When LaYCoIn in No. 36 is calculated with vdW-DF2, the DOS near EF (about ±0.4 eV) is 0.725 states/eV per atom.
Experimentally, InBr (Cmcm) has a band gap of 2.13 eV (an indirect exciton gap, at 2 K, by wavelength-modulated absorption, on a single crystal). When a neutral vacant indium site in indium(I) bromide (InBr) in No. 63 (24-atom simulation cell) is calculated with DFT-r2SCAN, the calculated widest DOS gap near the Fermi level EF is 1.237 eV and the calculated ε(lowest unoccupied) − ε(highest occupied) is 0.000 eV.
When Au3Cu2 in No. 71 is calculated with TM (remark: doubtful: it includes the strain energy of another functional's geometry), the formation energy from the elements is -0.03 eV per atom.
When aluminum-site gallium in TaAl in No. 141 (site fraction 1/18) is calculated with DFT-HSE06, the substitution energy is 0.11 eV.
We ran mBEEF on a neutral vacant platinum site (site 3 of 3) in Ca2Pt4Ga3Al in No. 115 (30-atom supercell, referenced to the pure elements) (remark: doubtful: it includes the strain energy of another functional's geometry) and found that its formation enthalpy is 3.16 eV.
We ran DFT-r2SCAN on Ca2Pd6Sb(1 0 0) surface in No. 12 (9.5 Å slab) and found that its E_vac − EF is 3.82 eV.
When Ir5Co4(1 0 0) surface in No. 139 (7.8 Å slab) is calculated with DFT-r2SCAN (remark: not the ground state), the magnetization M is 1.09 Bohr magnetons per atom.
When D022 TaNi3 in I4/mmm is calculated with DFT-HSE06 (remark: doubtful: it includes the strain energy of another functional's geometry), the formation energy from the elements is -0.31 eV per atom.
We ran TPSS on Cd2HgS2Te(0 1 0) surface in No. 44 (12.9 Å slab) and found that its electron affinity is 4.30 eV.
We ran DFT-HSE06 on neutral hydrogen in an interstitial position in Hf2Ir5Pt in No. 55 (32-atom simulation cell) and found that its DOS near EF (about ±0.4 eV) is 0.312 states/eV per atom.
When a neutral niobium antisite on the tantalum site in TaNb3V2C3 in No. 156 (36-atom simulation cell) is calculated with DFT-PBEsol, the DOS near EF (about ±0.4 eV) is 0.566 states/eV per atom.
We ran DFT-r2SCAN on the (110) surface of ZrNb4Mn5 in P4/mmm (4.3 Å film) and found that its magnetization M is 0.92 Bohr magnetons per atom.
We ran PBEsol+U on copper-site arsenic in rhombohedral LaCuO3 (dopant: As, 25%) and found that its DOS near EF (about ±0.4 eV) is 0.234 states/eV per atom.
When BaLa3 in No. 166 is calculated with PET-OMAD-S (machine-learned potential), the wavenumber of the lowest-lying optical phonon at the Brillouin zone centre (negative if imaginary) is -47.25 1/cm.
When La2BiS(11-20) surface in No. 166 (10.9 Å slab) is calculated with DFT-PBEsol, the calculated bandgap is 0.00 eV.
We ran AK13 on ZnHfO3 in No. 161 (remark: doubtful) and found that its mh* (harmonic average over directions) is 3.404 m₀.